DFT results

zirconium hafnium oxide (Zr3HfO8) (P-4m2, #115), (001) biaxial strain, ε = +1% by PBEsol (remark: doubtful) → harmonic mean of the directional hole effective masses 1.450 m₀
wurtzite InAs (P63mc) by PBEsol+D3(BJ) (remark: without LO-TO splitting) → highest-frequency Γ mode without LO–TO splitting 225 cm-1; vs experiment: InAs (P63mc): highest zone-centre phonon = 217.2 cm⁻¹ (nanostructure, 78 K, Raman scattering)
magnesium mercury oxide (Mg3Hg5O8) (Pm, #6) by MACE-MPA-0 (machine-learned potential) → volume 15.8 Å3/atom
WSiC2 (P3m1, #156) by PW91 → density of states N(E) averaged over approximately E_F ± 0.2 eV 0.359 states/eV per atom
CaMn2P2 (P-3m1), spins ferromagnetic by r2SCAN → total magnetic moment per atom 1.09 μB per atom
titanium oxide (TiO2) (Pnma, #62), (010) biaxial strain, ε = +3% by Buckingham (force field) (remark: doubtful: it relaxed to a cell whose proportions differ from the given one's by over 8%) → E_strain 20.83 meV per atom, mean biaxial stress (tension positive) 6.049 GPa
iron nickel platinum boride (Fe2NiPtB4) (Pm, #6), (001) biaxial strain, ε = -1% by SevenNet-l3i5 (machine-learned potential) → volume 8.9 Å3/atom
AgSeVO5 (Pbcm), +1.5% biaxial strain in the (100) plane by PBEsol → largest V–ligand distance in the first coordination shell 2.016 Å, lattice strain perpendicular to the (100) planes -2.071 %